First-principles data

Calculations on an In(Si) center in Ag2SrSiTe4 [I222, orthorhombic] (on 1 of 4 sublattice sites) with DFT (r2SCAN) yield a unit-cell parameter a of 7.555 Å, a unit-cell edge length b of 7.754 Å, a unit cell dimension c of 8.528 Å, an average distance from the dopant site to its 4 nearest neighbors of 2.759 Å and a relative change in mean atomic volume of 0.684 %. With DFT-PBEsol, we obtain for Ag$_{2}$AuPt [Pmm2, No. 25] a formation energy of 0.0 eV per atom. Calculations on HgZnSe2 [I-42d] with HLE16 (remark: doubtful) yield a mean clamped-ion dielectric constant of 6.741 and an orientationally averaged refractive index in the long-wavelength limit of 2.596. With TASK, we obtain for half-Heusler SnCoTa [F$\bar{4}$3m, No. 216] a m$_{h}$* (harmonic average over directions) of 1.153 m₀. With DFT (r2SCAN), we obtain for the (11$\bar{2}$0) surface plane of Cu$_{3}$NiCo$_{3}$ [R3m, No. 160] (4.9 Å film) a work function φ of 4.4 eV. Calculations on a neutral Au vacancy (site 1 of 4) in Au4Ag5InSn2 [P3m1] (48-atom cell, from the pure elements) with MS-PBEl (remark: doubtful: it includes the strain energy of another functional's geometry) yield a formation energy E$_{f}$ of 0.7 eV. Calculations on lead replacing silicon in 1T-SiTe$_{2}$ [P$\bar{3}$m1, No. 164] (1 in 9) with MS-B86bl (remark: doubtful: it includes the strain energy of another functional's geometry) yield a ΔE$_{sub}$ of 0.0 eV. Calculations on neutral antisite copper on the platinum sublattice in GaCuPt$_{2}$ [I4/mmm, No. 139] (32-atom cell, from the pure elements) with rev-vdW-DF2 (remark: doubtful: it includes the strain energy of another functional's geometry) yield a formation energy E$_{f}$ of 0.6 eV. With DFT (r2SCAN), we obtain for the (100) surface of IrB2 [Pmmn] (6.3 Å film) a surface energy σ of 1.9 J m-2. With hybrid DFT (HSE06), we obtain for Ge5Si9C2 [Pm] a calculated HOMO-LUMO gap of 0.119 eV. With r2SCAN+SOC, we obtain for the BaSrPd2P2(11-20) surface [P-3m1] (4.1 Å thin film) a work function φ of 2.4 eV. With rVV10, we obtain for a 2D form of ZrHf$_{3}$Se$_{6}$Te$_{2}$ [Cm, No. 8] (1 layer) a cleavage energy of 0.4 J m-2. Calculations on BPSe$_{4}$ [I$\bar{4}$, No. 82] with DFT (r2SCAN) yield a formation energy of -0.1 eV per atom. Calculations on La substituting for Sr in Sr2RhPt3Si4 [P-4m2] (1 in 8) with hybrid DFT (HSE06) yield a ΔE$_{sub}$ of -1.4 eV. With DFT-PBEsol, we obtain for L12 Cu$_{3}$Ag a formation energy of 0.1 eV per atom. Calculations on CaPb4S5 [Immm] with LAK yield a m$_{h}$* (harmonic average over directions) of 0.256 m₀. Calculations on ZnAg$_{3}$Sr$_{2}$ [Fmmm, No. 69] with hybrid DFT (HSE06) yield an average DOS within approximately ±0.4 eV of the Fermi level of 0.444 states/eV per atom. With HISS, we obtain for Pd$_{2}$PtAl [C2/m, No. 12] a calculated band gap E$_{g}$ of 0.0 eV. Calculations on a neutral Pt vacancy (site 2 of 4) in Pt4SSe2Te5 [P3m1] (36-atom cell) with mBEEF (remark: doubtful: the average over energy may be far from the value at the Fermi level itself, and can even change the other way) yield an average DOS within approximately ±0.4 eV of the Fermi level of 0.330 states/eV per atom. With AM05, we obtain for the (110) surface of Au3Sn2Ge2 [C2/m] (11.3 Å film) a work function φ of 4.3 eV. Calculations on PtNi$_{5}$Co$_{2}$Fe$_{8}$ [I$\bar{4}$2m, No. 121] (middle pair) with DFT (r2SCAN) yield a minimum distance between the two platinum atoms of 3.307 Å. With DFT (LDA), we obtain for hafnium replacing titanium in a sheet of TiS$_{2}$I$_{2}$ (1 in 8) an ionization energy of 6.1 eV. With DFT-PBEsol, we obtain for Au4AgSn [C2/m] a calculated band gap E$_{g}$ of 0.0 eV. With AM05, we obtain for silicon replacing aluminum in Al$_{3}$Fe$_{5}$ [Im$\bar{3}$m, No. 229] (1 in 12) an average DOS within approximately ±0.4 eV of the Fermi level of 1.016 states/eV per atom, a spin polarization near the Fermi level of -24.16 %, a net spin magnetization integrated over the cell of 16.55 μB and a largest single-site spin moment (m$_{max}$) of 2.168 μB. With r2SCAN+SOC, we obtain for neutral antisite germanium on the tin sublattice (next to 2 C) in Sn$_{2}$Si$_{6}$C$_{5}$Ge$_{3}$ [Pm, No. 6] (32-atom cell) an average DOS within approximately ±0.4 eV of the Fermi level of 0.150 states/eV per atom. Calculations on nickel replacing iridium in Ir$_{3}$Cr [Pm$\bar{3}$m, No. 221] (8.33% Ni) with PBEsol+DMFT yield a highest long-lived on-site d-electron moment in the paramagnetic (PM) phase of 1.071 μB and a maximum equal-time d-shell moment of 2.280 μB. Calculations on Heusler SnRu$_{2}$Zr with OFR2 yield an average DOS within approximately ±0.4 eV of the Fermi level of 0.224 states/eV per atom. With hybrid DFT (HSE06), we obtain for selenium replacing magnesium in wurtzite-derived MgGeN$_{2}$ (1 in 8) a calculated maximum bandgap in the neighbourhood of the Fermi energy of 2.742 eV and a calculated HOMO-LUMO gap of 2.742 eV. Experimentally, MgGeN2 (Pna21) has a band gap of 4.28 eV (film, optical transmittance). Calculations on the (0 1 0) surface plane of V$_{2}$NiO$_{6}$ [Amm2, No. 38] (8.0 Å film) with r2SCAN+rVV10 yield a magnetic moment per atom of 0.2 Bohr magnetons per atom. Calculations on Al4Ga2PN5 [C2] with rMS-RPBEl yield a m$_{h}$* (harmonic average over directions) of 0.449 m₀. Calculations on sulfur replacing fluorine in HgCsFCl$_{2}$ [P2$_{1}$/m, No. 11] (1 in 6) with vdW-DF-cx yield a net spin magnetization integrated over the cell of 1 μB and a largest single-site spin moment (m$_{max}$) of 0.710 μB. Calculations on GaAl$_{3}$Ge$_{4}$Se$_{4}$ [Pm, No. 6] with r2SCAN+D3(BJ) (remark: doubtful) yield an effective mass of electrons of 0.20 m₀.